Within r2SCAN, Gd4Au2O9 (Pbcn) is found to have a largest atomic magnetic moment of 6.86 Bohr magnetons, a spontaneous magnetization of 0.00 T and an E(lowest non-FM order) − E(FM) of -2 meV per magnetic atom.

Within r2SCAN, Ca2Y7Pd6 (R3) is found to have a shear elastic modulus of 14 GPa and a Young's modulus of 40 GPa.

Within r2SCAN, Hf7TeO16 (C2) is found to have a volume per atom of 12.3 A^3/atom.

Within r2SCAN, TiV2O7 (C2/c) is found to have a self-trapped electron level depth of 0.89 eV and an energy gain on self-trapping of an excess electron of 0.23 eV.

Experiment gives AlP (zincblende, F-43m) a smallest direct gap of 3.63 eV (4 K, optical). Within HSE06, wurtzite AlP (P6_3mc) is found to have a calculated smallest direct band-gap energy Eg,dir of 3.22 eV.

Measurements on VF2 (P42/mnm) find a volume of 12.44 Å³/atom (diffraction). VF2 (I4/m) was studied in r²SCAN+U, where its volume per atom equals 15.3 A^3/atom.

Within r²SCAN+rVV10, Bi7Mg5Te16 (R3m) is found to have a bulk elastic modulus of 35 GPa.

Within r2SCAN, TiV2Tc2Co (Pmma) is found to have a shear elastic modulus of 108 GPa and a Young's modulus of 280 GPa.

NbNiSe2 (Pmna) was studied in r²SCAN+rVV10, where its energy barrier for interlayer sliding equals 4.26 meV/Å^2 and its sliding energy barrier (higher value if there are two interlayer gaps) equals 4.26 meV/Å^2.

Within r2SCAN, the (21-31) face of Hf3TaWSi3N (P-31m) is found to have a γ_surf of 2.51 J m-2.

Within r2SCAN, the (100) face of Ca3(AsO4)2 (C2/c) is found to have a γ_surf of 0.73 J m-2.

Within HSE06, MgCdZnF6 (P4_2nm) is found to have a calculated smallest direct band-gap energy Eg,dir of 6.69 eV and a calculated energy gap including spin-orbit interaction of 6.31 eV.

Within r²SCAN+rVV10, the (203) face of NaSr4GaAs2Te3 (P2_1/c) is found to have a γ_surf of 0.42 J m-2.

Within r2SCAN, KSrHfTaN4 (P4/nmm) is found to have a calculated density of 6.70 g/cm^3, a formation energy with respect to competing phases of 75 meV/atom and a cohesive energy of 5.83 eV/atom.

ordered In0.5Ga0.5Te (Pnma) was studied in r²SCAN+rVV10, where its formation energy per atom equals -0.41 eV/atom.

Within r²SCAN+rVV10, TiRuTe (F-43m) is found to have a formation energy per atom of -0.69 eV/atom.